Formula, Space group, Case, Theory, Remark, Result, lab value
cubic CaTiO3, No. 221, initial space group: Pm-3m, DFT (PBE), -, ΔE (vs. Cmcm phase) 53.07 meV per atom, -
rhombohedral Co2NiCu, No. 160, +1.6% isotropic strain within the (10-10) plane, AM05, -, DOS near EF (about ±0.2 eV) 0.906 states/eV per atom; average band velocity magnitude at EF 3.177 10⁵ m/s; spin polarisation near the Fermi level -60.03 %; largest single-site spin moment (m_max) 1.589 μ_B, -
cubic CdO, No. 225, -, DFT (PBEsol), -, mean atomic volume 13.0 Å³ per atom, volume = 12.94 Å³/atom (diffraction)
NiAs-type CrSb, No. 194, -, revTPSS, -, net spin moment 1.39 μB per atom, -
tetragonal SrCaZr2O6, No. 123, -, SevenNet-l3i5+D3(BJ) (machine-learned potential), -, mean atomic volume 14.4 Å³ per atom, -
orthorhombic Mn2FeNi9, No. 65, +2% isotropic strain within the (001) plane, DFT (LDA), -, DOS near EF (about ±0.4 eV) 1.018 states/eV per atom; spin polarisation near the Fermi level -0.24 %; largest single-site spin moment (m_max) 2.940 μ_B, -
InGaN2, Cm, -, GFN1-xTB (tight binding), -, mean atomic volume 14.9 Å³ per atom, -
monoclinic NbWIr2O8, No. 6, -, DFT (PBEsol), -, DOS near EF (about ±0.4 eV) 0.401 states/eV per atom, -
hexagonal NbC, No. 194, -, DFT (r2SCAN), without LO-TO splitting, top zone-centre optical mode 672 cm⁻¹, -
orthorhombic NbMoC2, No. 25, +1% isotropic strain within the (001) plane, SCAN, -, mean atomic volume 11.1 Å³ per atom, -
K2NaCl3, I4/mmm, -3% biaxial strain in the (001) plane, WC, -, directional harmonic mean hole mass ⟨1/mh*⟩⁻¹ 1.732 m0, -
antifluorite Na2Se, -, -, r2SCAN+D4, -, mean atomic volume 25.8 Å³ per atom, volume = 26.31 Å³/atom (diffraction)
tetragonal Al2AsSb, No. 115, uniaxial [110] strain of +1%, PBE+D3(BJ), -, elastic strain energy 0.494 meV per atom; σ_uniaxial (tensile > 0) 0.633 GPa, -
SiGe, Pmma, -3% biaxial strain in the (010) plane, GFN1-xTB (tight binding), -, calculated energy gap 0.00 eV, "Si0.5Ge0.5 (alloy, amorphous): optical gap = 1.43 eV (film, hydrogenated a-Si,Ge:H, about 50 at.% Ge, magnetron sputtered, Tauc plot)"
2H-WSSe, No. 186, -, GFN1-xTB (tight binding), -, energy relative to the P-6m2 ordering with 0% unlike pairs 3.746 meV per atom, -
FePtO3, Cmcm, at 4 GPa, MACE-MPA-0 (machine-learned potential), -, mean atomic volume 10.6 Å³ per atom, -
Al5P3As2, R3m, -, DFT (PBE), -, density 2.865 g/cm3; nearest-neighbor distance averaged over all atoms 2.402 Å; a 3.956 Å; unit-cell edge length c 48.47 Å; mean bond length between the Al site and its 4 nearest neighbours 2.423 Å, -
tetragonal LiLaZn4Ge4, No. 99, "+3% strain along the [110] axis, no transverse cell relaxation", DFT (PBEsol), -, nearest-neighbor distance averaged over all atoms 2.619 Å; minimum distance from Ge to its nearest neighbors 2.403 Å; distance from germanium to the furthest atom in its first coordination sphere 2.625 Å, -
In2Al3Sb2As3, R3m, -, DFT (r2SCAN), -, formation enthalpy -0.36 eV/atom, -
Ti2TaC2N, I4mm, -, DFT (PBEsol), -, density 8.600 g/cm3; nearest-neighbor distance averaged over all atoms 2.116 Å; a 3.063 Å; unit-cell edge length c 12.95 Å; mean bond length between the Ta site and its 6 nearest neighbours 2.171 Å, -
rhombohedral InGaAl2O6, No. 146, uniaxial [0001] strain of +1.6%, DFT (PBE), -, ⟨ε⊥⟩ -0.309 %, -
cubic Fe6AlBiN2, No. 225, -, PET-OMat-S (machine-learned potential), -, arithmetic mean of the Voigt and Reuss shear moduli 59.29 GPa; E_VRH 145.7 GPa, -
monoclinic GeSi2N4, No. 9, uniaxial [100] strain of -0.8%, DFT (PBE), -, a 6.525 Å; b lattice parameter 9.419 Å; unit-cell edge length c 5.716 Å; density 4.249 g/cm3; nearest-neighbor distance averaged over all atoms 1.760 Å; minimum distance from Si to its nearest neighbors 1.726 Å, -
orthorhombic Pb3SnF10, No. 47, -, DFT (PBE), -, mean atomic volume 14.5 Å³ per atom, -